First-principles data

When cubic ReO3 (+1% strain applied along the [001] axis) is calculated with DFT-PBEsol, the volume is 13.5 Å³ per atom. Measurements on unstrained ReO3 (Pm-3m) find a volume of 13.02 Å³/atom (diffraction).
When monoclinic Hf3VS8 [P2/m] (-2% strain applied along the [010] axis) is calculated with PBE+D3(BJ), the calculated band gap is 0.00 eV.
We ran PET-OMat-S (machine-learned potential) on Ni3ZnN [Pm-3m] (remark: without LO-TO splitting) and found that its top optical phonon is 590 cm⁻¹.
When tetragonal Ca2TiCrO6 [P4/mmm] is calculated with WC, the density of states at the Fermi level is 0.309 states/eV per atom, the spin polarisation near the Fermi level is 98.64 % and the largest spin moment on one atom is 1.763 μB.
We ran DFT-PBEsol on orthorhombic CdZn4SSe4 [Imm2] and found that its mean electron mass is 0.10 electron masses.
We ran PBE0@PBE on rhombohedral Ru4Ge3Si [R3] (remark: doubtful: the step to a band edge, which was taken from another method's bands, may not hold here) and found that its calculated smallest direct gap is 0.858 eV.
We ran DFT (LDA) on orthorhombic ZrGeO4 [Cmmm] and found that its lattice constant a is 6.492 Å, its lattice constant b is 6.627 Å, its lattice constant c is 3.041 Å, its density is 5.784 g/cm³ and its mean distance to the nearest neighbour is 1.927 Å.
When pyrochlore Cd2Ta2O7 is calculated with DFT-PBEsol (remark: doubtful), the hole mass (harmonic mean over directions) is 1.647 m_e.
We ran MACE-MPA-0 (machine-learned potential) on bcc Li and found that its shear modulus (Hill average) is 8.56 GPa, its Young's modulus (Hill average) is 22.01 GPa, its elastic constant C11 is 21.86 GPa, its elastic constant C12 is 14.66 GPa, its elastic constant C44 is 15.10 GPa and its Poisson's ratio (Hill average) is 0.285. Measurements on it find a shear modulus of 4.2 GPa (β (bcc, A2)), a Young's modulus of 11.8 GPa, a C11 of 13.4 GPa (single crystal, 298 K), a C12 of 11.3 GPa (single crystal), a C44 of 8.78 GPa (bcc, single crystal, 298 K) and a Poisson's ratio of 0.36 (bcc, polycrystal, derived from measured elastic moduli).
We ran DFT-PBEsol on Au2NiSn3 [R-3c] and found that its bulk modulus is 102 GPa.
When tetragonal Sr2HfTiO6 [P4/mmm] (under an applied pressure of 12 GPa) is calculated with mBJ, the mean electron mass is 0.87 electron masses.
We ran DFT-PBEsol on YAlO3 [Pnma] (-2% uniaxial strain along [001]) and found that its longest distance from Y to its first shell of neighbours is 2.571 Å and its mean transverse strain is 0.620 %.